With SCAN0, we obtain for CdZn$_{2}$Se$_{3}$ in No. 156 a calculated E$_{gap}$ of 2.75 eV.
With HSE, we obtain for alpha-strontium metasilicate (-1.6% biaxial strain in the (100) plane) a lowest ω$_{opt}$(Γ) (< 0 if imaginary) of 89.13 cm-1.
Calculations on MgCd2ZnO4 in P3m1 with PET-MAD-S 1.6 (machine-learned potential) yield a volume per atom of 13.9 Å^3/atom.
Calculations on LaGa$_{4}$ in No. 139 with r²SCAN yield a volume per atom of 20.4 Å^3/atom.
With r2SCAN+D3(BJ)-ATM+SOC, we obtain for Ga$_{2}$TaAsO$_{8}$ in No. 65 (-2.4% biaxial strain in the (010) plane) a strain-induced change in total energy of 25.01 meV/atom and an avg. in-plane stress (+ = tension) of -17.28 GPa.
Calculations on InAl3As2SbP in Pm with GGA-PBEsol yield a B$_{0}$ of 64 GPa.
Calculations on Pd$_{7}$Zn in No. 225 (on the lattice of Au7Zn) with MS2 yield a calculated E$_{gap}$ of 0.00 eV.
Calculations on Y$_{2}$IrGa$_{3}$ in No. 8 with OFR2 yield a density of electronic states g(E) within roughly 0.2 eV on either side of the Fermi level of 0.553 states/eV per atom.
Calculations on Ti$_{2}$NbC$_{2}$Si in No. 187 with r2SCAN+D3(BJ)-ATM yield a volume per atom of 12.2 Å^3/atom.
With PET-OMat-S (machine-learned potential), we obtain for Li2PbGeSe2S2 in Fmm2 a heat of formation of -0.78 eV per atom.
In experiments on unstrained NiSe2 (Pa-3), the volume is 17.67 Å³/atom (diffraction). With HSE06+D3(BJ), we obtain for nickel diselenide in No. 164 (-1.2% biaxial strain in the (0001) plane) a volume per atom of 16.6 Å^3/atom.
Calculations on CaWO$_{3}$ in No. 167 with r²SCAN yield a density ρ of 7.602 g/cm³, an average nearest-neighbour interatomic distance of 2.071 Å, a lattice parameter a of 5.578 Å and a ⟨d⟩ from the W site to its 6 NNs of 1.993 Å.